Calculated properties

| Crystal | Symmetry | Case | Functional | Atomic volume [Å^3/atom] | measured |
|---|---|---|---|---|---|
| tetragonal Al2 Se1 Si1 | I-42d | - | LDA | 22.9 | - |
| zinc-blende AlAs | F-43m | -1% biaxial strain in the (111) plane | GFN1-xTB (tight binding) | 21.4 | unstrained AlAs (F-43m): volume 22.67 Å³/atom (diffraction) |